| Crystal | Symmetry | Case | Functional | Remark | Result | observed |
|---|---|---|---|---|---|---|
| Tm2O2Te | P-3m1 | - | r2SCAN | - | density of states within about 0.2 eV of the Fermi level 1.061 states/eV per atom; spin polarisation near the Fermi level -87.80 %; largest spin moment on one atom 1.710 μB | - |
| LaPtPb2Si | I4mm | +1.2% uniaxial strain along [110] | r2SCAN | - | volume 24.9 Å³ per atom | - |
| kesterite Cu2ZnSnS4 | - | P = 16 GPa | MACE-MPA-0 (machine-learned potential) | - | volume 17.3 Å³ per atom | Cu2ZnSnS4 (I-4) at ambient pressure: volume 20.02 Å³/atom (293 K, diffraction) |
| In2Ga2Al3P7 | R3m | - | WC | doubtful | mean electron mass 0.14 electron masses | - |
| Fe3Au8 | C2/m | - | SevenNet-l3i5 (machine-learned potential) | doubtful: it relaxed to a cell whose proportions differ from the given one's by over 8% | bulk modulus 137 GPa | - |
| ScTaCoSi2 | C2/m | - | r2SCAN | - | lattice constant a 9.502 Å; lattice constant b 3.877 Å; lattice constant c 9.105 Å; density 7.706 g/cm³; mean distance to the nearest neighbour 2.402 Å; β of the conventional cell 118.8 ° | - |
| Sr2RuS4 | I4/mmm | P = 1 GPa | PBEsol | - | volume 21.7 Å³ per atom | - |
| GaSb | Pa-3 | - | PBEsol | - | Poisson's ratio (Hill average) 0.263; Vickers hardness (empirical estimate) 4.405 GPa; longitudinal speed of sound in a polycrystal 3.854 km/s; transverse speed of sound in a polycrystal 2.184 km/s; elastic Debye temperature 244.1 K | GaSb (F-43m): Poisson's ratio 0.248 (isotropic average of measured elastic constants), Knoop hardness 450 kgf/mm² (300 K), longitudinal speed of sound 4.3 km/s, transverse speed of sound 2.52 km/s, Debye temperature 265 K (bulk value) |
| Na3K3Zn2NiO6 | P31m | - | r2SCAN | - | net moment 0.21 μB per atom | - |
| Hf3Fe4Sn | R-3m | - | r2SCAN+rVV10 | - | hole mass (harmonic mean over directions) 0.369 m_e | - |
| CoCu4In3 | P3m1 | - | MACE-MPA-0 (machine-learned potential) | - | volume 17.1 Å³ per atom | - |
| Pb4SnSe2Te3 | I4mm | - | r2SCAN+rVV10 | - | energy of formation -0.50 eV per atom | - |
| Ba2Ag4InSi3 | P-4m2 | - | HSE06 | - | density of states within about 0.2 eV of the Fermi level 0.414 states/eV per atom | - |
| MoSn2S6 | P-31m | - | PBEsol+DMFT | - | largest lasting moment of a d shell in the paramagnet 0.397 μB; largest instantaneous moment of a d shell 1.873 μB; mass enhancement of the quasiparticles 1.234 | - |
| CsCl-type ScSb | - | - | HSEsol | - | volume 23.0 Å³ per atom | ScSb (Fm-3m): volume 25.05 Å³/atom (diffraction) |
| Rh3Ni3Ru2Al8 | P4/mmm | - | PET-OMat-S (machine-learned potential) | - | lowest optical phonon at the zone centre (negative if imaginary) 98.91 cm⁻¹ | - |